DFT results

Formula & Space group & System & Method & Remark & Result & observed \\
\hline
CrN (chromium nitride) & P-6m2 & (11-20) slab, 5.3 Å film & PBEsol & doubtful & mean NN distance 1.911 angstrom; film thickness t from the outermost nuclear positions 3.906 angstrom; shortest interatomic contact 1.872 angstrom & - \\
TiPdAlAs & Pmn21 & (100) slab, 3.6 Å film & PBE & - & electron affinity (EA) 4.20 eV & - \\
WGeSi & I4mm & neutral W vacancy, under -1% of biaxial strain in the (001) plane, 27-atom cell, from the pure elements & PET-MAD-S 1.6 (machine-learned potential) & - & formation energy 2.49 eV & - \\
hexagonal molybdenum phosphide & - & (11-20) slab, 9.7 Å film & rev-vdW-DF2 & doubtful: it includes the strain energy of another functional's geometry & surface energy per unit area 2.75 J/m² & - \\
CoFe & Cmmm & (100) slab, 4.2 Å film & LDA & doubtful: it includes the strain energy of another functional's geometry & surface energy per unit area 3.28 J/m² & - \\
ordered Mg0.5Cd0.5SnO3 & R3 & neutral Sn-site vacancy (site 2 of 2), 40-atom cell & PBEsol & - & total magnetization of the cell 4.001 μB; highest spin moment of any atom 0.478 μB & - \\
V5CrSi2 & P-4m2 & - & LDA & - & density of electronic states g(E) within roughly 0.4 eV on either side of the Fermi level 1.165 states/eV per atom & - \\
SnSi3 & P1 & - & PBEsol & - & average distance from Sn to its 4 nearest neighbors 2.622 angstrom & - \\
AgAl3 & P-6m2 & - & PBEsol & - & unit cell dimension a 2.858 angstrom; unit-cell edge length c 9.224 angstrom; ρ 4.804 g/cm³; mean NN distance 2.812 angstrom; shortest interatomic contact 2.796 angstrom & - \\
ZrCrRu2 & P4/mmm & (110) slab, 4.5 Å film & RPBE & - & workfunction 3.58 eV & - \\
GaTe (gallium telluride) & - & 2D slab & optB88-vdW & - & electron affinity (EA) 3.69 eV & - \\
LaSi2NbO8 & I-4m2 & - & MACE-MPA-0 (machine-learned potential) & - & G_Hill 54.73 GPa; Young's modulus (Voigt–Reuss–Hill average) 147.6 GPa; second-order elastic constant C11 268.5 GPa; second-order elastic constant C12 46.76 GPa; second-order elastic constant C13 123.0 GPa; second-order elastic constant C33 417.1 GPa & - \\
ordered Si0.5Ge0.5C & P-4m2 & N-for-C substitution (next to 4 Si), 1 in 16 & r2SCAN & - & unit cell dimension a 3.154 angstrom; unit-cell edge length c 8.875 angstrom; ⟨dNN⟩ (dopant site, 4-fold coordination) 1.935 angstrom; ΔV_atom/V_atom -0.639 % & - \\
CoPd & R-3m & - & PBE & - & density of electronic states g(E) within roughly 0.2 eV on either side of the Fermi level 1.179 states/eV per atom; average electron speed at the Fermi level 3.343 10⁵ m/s; spin polarization around the Fermi energy -76.33 %; highest spin moment of any atom 1.933 μB & CoPd (alloy, Fm-3m): ordered moment = 2 μB (for Co, neutron diffuse scattering) \\
MgZnAl4O8 & F-43m & - & LDA & - & G_Hill 106.9 GPa; Young's modulus (Voigt–Reuss–Hill average) 274.2 GPa; highest Γ-point phonon frequency of the simulation cell 767.0 cm-1; ΔE_mix vs. Fd-3m MgAl2O4 and Fd-3m ZnAl2O4 -1.688 meV atom⁻¹; isotropic Poisson ratio (VRH) 0.282; longitudinal wave velocity of the polycrystalline aggregate 9.162 km s⁻¹ & - \\
Mg17Tl6Al6 & C2 & neutral Mg vacancy (site 7 of 9), 29-atom cell & LDA & - & average outward movement of the atoms coordinating the defect site -0.194 angstrom; largest host-atom relaxation distance 2.507 angstrom & - \\
Ti3CN2 & P-3m1 & - & LDA & - & density of electronic states g(E) within roughly 0.2 eV on either side of the Fermi level 0.397 states/eV per atom & - \\
Zr2TiNb3 & P-6m2 & - & optB88-vdW & doubtful: it includes the strain energy of another functional's geometry & enthalpy of formation 0.19 eV atom⁻¹ & - \\
RuGe2 & Fm-3m & - & LDA & - & density of electronic states g(E) within roughly 0.2 eV on either side of the Fermi level 0.802 states/eV per atom; average electron speed at the Fermi level 4.569 10⁵ m/s & - \\
wurtzite GaP & P63mc & - & PBEsol+D3(BJ) & - & V/N 20.1 Å³ per atom & GaP (F-43m): volume = 20.24 Å³/atom (diffraction) \\
ordered GeS0.5Se0.5 & - & 2D slab & HSEsol & - & electron affinity (EA) 3.10 eV & - \\
RbAuI3 & C2/m & (100) slab, 11.7 Å film & r2SCAN & - & surface energy per unit area 0.13 J/m² & - \\
ordered Hf0.5Ti0.25Zr0.25O2 & P-42m & - & PBEsol & - & enthalpy of formation -3.50 eV atom⁻¹ & - \\
TiTaCN & R3m & neutral Ti-site vacancy, 28-atom cell, from the pure elements & PET-OMAD-S (machine-learned potential) & - & formation energy 4.47 eV & - \\